{"formula": "Na2SrPbS4", "sg": "I-42m, no. 121", "case": "at the lattice parameters of Na2SrGeS4", "xc": "HSE06@PBE", "calculated direct gap E_g,dir [eV]": 2.774}
{"formula": "Zn2InAl3O8", "sg": "Cm, no. 8", "case": "+2% [100] uniaxial strain, lateral dimensions fixed", "xc": "HSE06@PBE", "calculated direct gap E_g,dir [eV]": 3.795}
{"formula": "Mg4GeSiO8", "sg": "P3m1, no. 156", "case": "+0.8% uniaxial strain parallel to [0001]", "xc": "PBEsol+D3", "calculated direct gap E_g,dir [eV]": 3.845}
{"formula": "Ba2SnZrO6", "sg": "P4/mmm, no. 123", "experimental value": "BaZr0.5Sn0.5O3 (alloy, Pm-3m): band gap 4.2 eV (UV-vis diffuse reflectance at room temperature)", "xc": "hybrid DFT (HSE06)", "calculated direct gap E_g,dir [eV]": 4.337}
{"formula": "PbZnS2", "sg": "P6_3mc, no. 186", "xc": "rVV10", "calculated direct gap E_g,dir [eV]": 1.463}
{"formula": "Mg3ZnO4", "sg": "Cmmm, no. 65", "xc": "GW (G0W0 from PBE)", "calculated direct gap E_g,dir [eV]": 5.334}
{"formula": "Cd2AsPTe6", "sg": "Cm, no. 8", "case": "+0.75% uniaxial strain parallel to [010]", "xc": "PBE+D3(BJ)", "remark": "doubtful: the gap is so narrow that the bands may be crossed or inverted", "calculated direct gap E_g,dir [eV]": 0.251}
{"formula": "La2YAl3O9", "sg": "Cmmm", "case": "+3% biaxial strain in the (001) plane, other dimensions held", "xc": "DFT (PBE)", "calculated direct gap E_g,dir [eV]": 3.242}
{"formula": "SiO2", "sg": "Fddd, no. 70", "experimental value": "SiO2 (P42/mnm): optical gap 8.75 eV (single crystal, 290 K, optical absorption threshold)", "xc": "HSE06@PBE", "calculated direct gap E_g,dir [eV]": 7.455}
{"formula": "Zn2C", "sg": "Fm-3m", "xc": "hybrid DFT (HSE06)", "calculated direct gap E_g,dir [eV]": 0.840}
{"formula": "WSTe", "sg": "R3m, no. 160", "case": "external pressure of 2 GPa", "xc": "vdW-DF-cx", "calculated direct gap E_g,dir [eV]": 1.732}
{"formula": "In3GaP4", "sg": "Cm, no. 8", "case": "-1% uniaxial strain parallel to [001]", "experimental value": "In0.75Ga0.25P (P63mc): band gap 1.6 eV (nanostructure, 10 K, photoluminescence assigned to band-to-band emission)", "xc": "vdW-DF", "calculated direct gap E_g,dir [eV]": 0.755}
{"formula": "MgAlSe2I", "sg": "P2/m", "xc": "PBE+D3(BJ)", "calculated direct gap E_g,dir [eV]": 1.401}
{"formula": "ZrTi3O8", "sg": "Pm, no. 6", "case": "+2% uniaxial strain parallel to [100]", "xc": "GW (G0W0 from PBE)", "calculated direct gap E_g,dir [eV]": 5.181}
{"formula": "ScAlBi2", "sg": "R3m, no. 160", "xc": "DFT (PBEsol)", "calculated direct gap E_g,dir [eV]": 0.408}
{"formula": "CdZnSSe", "sg": "P3m1, no. 156", "experimental value": "Cd0.5Zn0.5S0.5Se0.5 (wurtzite, P63mc): band gap 2.43 eV (film, 300 K, optical transmission)", "xc": "GW (G0W0 from LDA)", "calculated direct gap E_g,dir [eV]": 1.832}
{"formula": "BaSrW2O8", "sg": "I-4, no. 82", "xc": "DFT (LDA)", "calculated direct gap E_g,dir [eV]": 4.373}
{"formula": "bixbyite Y2O3", "experimental value": "band gap 5.6 eV (cubic)", "xc": "revPBE", "calculated direct gap E_g,dir [eV]": 4.295}
{"formula": "CdI2", "case": "atomically thin sheet", "xc": "HSE06@PBE", "calculated direct gap E_g,dir [eV]": 3.609}
{"formula": "SiC", "sg": "R-3m", "experimental value": "SiC (3C, F-43m): smallest direct gap 6.0 eV (298 K)", "xc": "hybrid DFT (HSE06)", "calculated direct gap E_g,dir [eV]": 2.726}
{"formula": "ScInO3", "sg": "P6_3/mmc, no. 194", "case": "external pressure of 3 GPa", "xc": "DFT (PBEsol)", "calculated direct gap E_g,dir [eV]": 2.463}
{"formula": "CdZn5Te6", "sg": "C222, no. 21", "xc": "HSE06@PBE", "calculated direct gap E_g,dir [eV]": 1.387}
{"formula": "WPtS4", "sg": "C2/m, no. 12", "case": "external pressure of 3 GPa", "xc": "hybrid DFT (HSE06)", "calculated direct gap E_g,dir [eV]": 0.899}
{"formula": "Ga5AlP6", "sg": "P3m1, no. 156", "case": "at the lattice parameters of Ga5AlAs6", "xc": "HSE06@PBE", "calculated direct gap E_g,dir [eV]": 1.414}
{"formula": "MgCdCl4", "case": "atomically thin sheet, uniaxially strained in-plane by +1%, normal to a shortest lattice vector", "xc": "PBE+SOC", "calculated direct gap E_g,dir [eV]": 4.389}
{"formula": "cubic BaTiO3", "sg": "Pm-3m", "case": "+2% uniaxial strain along [001]", "experimental value": "unstrained BaTiO3 (Pm-3m): band gap 3.41 eV (thermal gap from high-temperature equilibrium conductivity (above 600 C), conductivity minimum vs PO2)", "xc": "hybrid DFT (HSE06)", "calculated direct gap E_g,dir [eV]": 3.201}
{"formula": "Sn2CdZnO4", "sg": "Pm, no. 6", "xc": "DFT (PBE)", "calculated direct gap E_g,dir [eV]": 0.860}
{"formula": "Bi5SbSe2Te7", "sg": "P3m1", "case": "+1% biaxial strain in the (0001) plane", "xc": "LDA (VWN)", "remark": "doubtful: the gap is so narrow that the bands may be crossed or inverted", "calculated direct gap E_g,dir [eV]": 0.064}
{"formula": "InBN2", "sg": "P-62m, no. 189", "xc": "PBE0@PBE", "calculated direct gap E_g,dir [eV]": 3.039}
{"formula": "SnCSi6", "sg": "P-42m, no. 111", "xc": "B3LYP", "remark": "doubtful: the k-points may have missed a band edge, or a crossing of bands", "calculated direct gap E_g,dir [eV]": 0.882}
{"formula": "GaAl2PAs2", "sg": "P3m1", "case": "-1% biaxial strain in the (0001) plane", "xc": "PBE0@PBE", "calculated direct gap E_g,dir [eV]": 3.037}
{"formula": "Cs2PbSnBr6", "sg": "P4/m, no. 83", "case": "at the lattice parameters of Cs2PbSnI6", "xc": "PBE0@PBE", "calculated direct gap E_g,dir [eV]": 2.757}